{"formula": "wurtzite cadmium telluride", "sg": "P63mc", "xc": "WC", "calculated energy gap [eV]": 0.66, "experiment": "CdTe (P63mc): band gap = 1.47 eV (film, UV-Vis absorption)"}
{"formula": "1T-HfSe2", "sg": "P-3m1", "xc": "revTPSS", "calculated energy gap [eV]": 0.26, "experiment": "band gap = 1.0 eV (295 K, scanning tunnelling spectroscopy)"}
{"formula": "Mo4Se4Te6Ti", "sg": "P3m1", "xc": "vdW-DF-cx", "calculated energy gap [eV]": 0.00}
{"formula": "AlO3V", "sg": "R-3", "case": "under biaxial strain of -4.5% in the (0001) plane, other dimensions fixed", "xc": "PBE", "calculated energy gap [eV]": 0.00}
{"formula": "ReS8V3", "sg": "P-6m2", "case": "0.5 GPa", "xc": "PBE+D3(BJ)", "calculated energy gap [eV]": 0.00}
{"formula": "TlPbI3 (thallium lead iodide)", "sg": "Pm-3m", "xc": "LDA", "calculated energy gap [eV]": 0.95, "experiment": "TlPbI3 (Cmcm): band gap = 2.3 eV (indirect)"}
{"formula": "wurtzite boron nitride", "xc": "PBE", "calculated energy gap [eV]": 5.24, "experiment": "BN (phase not stated): band gap = 6.4 eV (300 K, indirect)"}
{"formula": "ZrP2 (zirconium diphosphide)", "sg": "Pnma", "case": "uniaxial strain ∥ [010]: +3%, transverse dimensions constant", "xc": "RPBE", "calculated energy gap [eV]": 0.00}
{"formula": "Al2As7Ga2In3", "sg": "R3m", "case": "under biaxial strain of +1% in the (0001) plane, other dimensions fixed", "xc": "r2SCAN", "calculated energy gap [eV]": 0.43}
{"formula": "defect chalcopyrite CdGa2Se4", "sg": "I-4", "case": "+4.5% biaxial strain in the (001) plane", "xc": "HSE06", "calculated energy gap [eV]": 2.16, "experiment": "unstrained CdGa2Se4 (defect chalcopyrite, I-4): band gap = 2.43 eV (298 K)"}
{"formula": "Ba4InNbO8", "sg": "C2/m", "case": "under biaxial strain of +3% in the (100) plane, other dimensions fixed", "xc": "r2SCAN", "calculated energy gap [eV]": 2.90}
{"formula": "Ruddlesden-Popper strontium orthotitanate", "case": "biaxial ε_∥ = +2%, (110) plane", "xc": "GW (G0W0 from PBE)", "calculated energy gap [eV]": 3.72, "experiment": "unstrained Sr2TiO4 (I4/mmm): band gap = 3.5 eV (powder, UV-Vis against BaSO4)"}
{"formula": "PbSrSn2O6", "sg": "Fm-3m", "xc": "HSE06@PBE", "calculated energy gap [eV]": 2.75}
{"formula": "wurtzite gallium phosphide", "case": "biaxial ε_∥ = +1.5%, (0001) plane", "xc": "HSE06@PBE", "calculated energy gap [eV]": 1.86, "experiment": "GaP (P63mc): band gap = 2.19 eV (nanostructure, film, 10 K, photoluminescence excitation)"}
{"formula": "Ag3AuIn", "sg": "R3m", "case": "biaxial ε_∥ = +1.5%, (0001) plane", "xc": "LDA", "calculated energy gap [eV]": 0.00}
{"formula": "B3N2P", "sg": "Imm2", "xc": "PBEsol", "calculated energy gap [eV]": 0.60}